DFT results

crystal & space group & case & observed & theory & remark & result \\
\hline
TiNbMo2O10 & P4mm & - & - & PBE & - & V/N 14.4 A^3/atom \\
MgCd2ZnO4 & Pm & -1.6% biaxial strain in the (100) plane & - & PBEsol & - & calculated bandgap 0.45 eV \\
rhombohedral ordered Cd0.5Zn0.5S0.5Se0.5 & R3m & biaxial ε∥ = +0.5%, (0001) plane & - & PET-OMat-S (machine-learned potential) & - & softest optical mode frequency at q = 0 (negative if unstable) 48.27 cm⁻¹ \\
monoclinic HfSnO4 & P2_1/c & - & - & PBE & - & enthalpy of formation -2.49 eV atom⁻¹ \\
orthorhombic K4Ag2AsBi & Amm2 & +3% biaxial strain in (001), no Poisson relaxation & - & PBEsol & - & mean nearest-neighbour distance 3.058 angstrom; shortest Ag nearest-neighbour distance 2.524 angstrom; maximum distance from Ag to its first-shell neighbors 3.357 angstrom \\
trigonal ordered CdS0.75Te0.25 & P3m1 & - & - & r2SCAN & - & softest optical mode frequency at q = 0 (negative if unstable) 25.98 cm⁻¹ \\
rhombohedral ordered InGa0.5Al0.5S3 & R3 & R3 ordering, 50% unlike pairs & - & PET-OMAD-S (machine-learned potential) & - & energy measured from that of the R3 ordering with an unlike-pair fraction of 25% 10.01 meV per atom \\
Li2AuGa & F-43m & - & - & PBEsol & without LO-TO splitting & ω_max(Γ) 401 cm⁻¹ \\
Pb2TiNbO6 & P4/mmm & - & - & PBE & - & V/N 13.1 A^3/atom \\
tetragonal ordered CdSe0.4Te0.6 & I-4m2 & - & - & PBE & - & hole effective mass (harmonic mean over directions) 0.126 m_0 \\
orthorhombic WVO4 & Cmmm & opposite spins on successive (001) layers & - & PBE & - & ρ 7.697 g/cc; mean nearest-neighbour distance 1.959 angstrom \\
hexagonal Mo3ReS8 & P-6m2 & pressurized to 3 GPa & - & PBE+D3(BJ) & - & ΔV/V -4.746 % \\
RbNa3O2 & P-3m1 & on the lattice of RbAg3O2 & - & r2SCAN+D3(BJ) & - & CBM effective mass 0.30 m_0 \\
orthorhombic ordered Sc0.5Ga0.25Al0.25N & Imm2 & uniaxial strain ε = +1.5% along [010] & - & PBEsol & - & calculated lowest direct bandgap 0.648 eV \\
ZrO2 & P42/nmc & - & volume = 11.16 Å³/atom (diffraction) & AM05 & - & V/N 11.2 A^3/atom \\
L1₂-ordered AgPt3 & - & - & - & PBE & - & enthalpy of formation 0.03 eV atom⁻¹ \\
cubic LiCdF3 & Pm-3m & - & - & HSE06@PBE & - & calculated bandgap 3.58 eV \\
CuI & - & atomically thin sheet & - & PBEsol & - & electron affinity (EA) 2.58 eV \\
orthorhombic CoNbSi2 & Pmmm & - & - & PBE & - & ρ 6.463 g/cc; mean nearest-neighbour distance 2.560 angstrom; lattice parameter a 3.508 angstrom; b lattice parameter 3.729 angstrom; lattice constant c 4.086 angstrom; avg. NN distance at the Nb site (12 neighbors) 2.673 angstrom \\
hexagonal LaCu2 & P6/mmm & - & volume = 20.76 Å³/atom (diffraction) & WC & - & V/N 20.0 A^3/atom \\
trigonal Be2TiScSi2 & P-3m1 & pressurized to 4 GPa & - & PBEsol & - & V/N 12.8 A^3/atom \\
TiMnO3-I & - & - & - & r2SCAN & not the ground state & net magnetization 1.00 μB/atom \\
tetragonal YBaCuRuO5 & P4mm & - & - & MACE-MPA-0 (machine-learned potential) & - & V/N 13.4 A^3/atom \\
hexagonal ScPbAsI2 & P-6m2 & - & - & rVV10 & - & hole effective mass (harmonic mean over directions) 0.718 m_0 \\
trigonal Te & P3_121 & - & highest zone-centre phonon = 142 cm⁻¹ (crystalline tellurium, Raman scattering) & SevenNet-l3i5+D3(BJ) (machine-learned potential) & without LO-TO splitting & ω_max(Γ) 104 cm⁻¹ \\
orthorhombic CrO3 & Ama2 & +1.6% biaxial strain in (010), no Poisson relaxation & unstrained CrO3 (Ama2): optical gap = 2.0 eV (crystalline) & LDA & - & calculated bandgap 1.95 eV \\
LiCu7O4 & P2/m & - & - & PBEsol & - & avg. NN distance at the Li site (2 neighbors) 1.794 angstrom \\
triclinic ordered Ge0.5Si0.5SSe & P1 & P1 ordering, 67% unlike pairs & - & LDA & - & energy measured from that of the C2 ordering with an unlike-pair fraction of 67% 0.516 meV per atom \\
tetragonal CoAgAl2 & P4/mmm & without spin polarization & - & r2SCAN & doubtful: it includes the strain energy of another functional's geometry & energy difference ΔE relative to the calculation started from ferromagnetic (FM) order 121.9 meV per Co atom \\
hexagonal GeC & P6_3/mmc & - & - & PBE+D3(BJ) & - & lattice parameter a 3.245 angstrom; lattice constant c 6.933 angstrom; ρ 4.445 g/cc; mean nearest-neighbour distance 1.874 angstrom; minimum Ge–neighbor distance d_min 1.874 angstrom \\
monoclinic AgAsO2 & C2 & uniaxial strain ε = +0.5% along [001] & - & PW91 & - & energy relative to the unstrained structure 0.063 meV per atom; longitudinal stress in uniaxial tension (+) or compression (−) 0.219 GPa \\
tetragonal GdErV2O8 & I-4m2 & [110]–[001] shear strain: +3.6% & - & r2SCAN & doubtful: it includes the strain energy of another functional's geometry & energy relative to the unstrained structure -100.1 meV per atom \\